Q: What does HSE06 give for Al4SiC4 (space group #186)?
A: The volume per atom is 11.1 Å³/atom.
Measurements on Al4SiC4 (P63mc) find a volume of 11.20 Å³/atom (298 K, diffraction).

Task: estimate the PBEsol result for GaAl2Sb2As (space group #107).
Answer: volume per atom 21.6 Å³/atom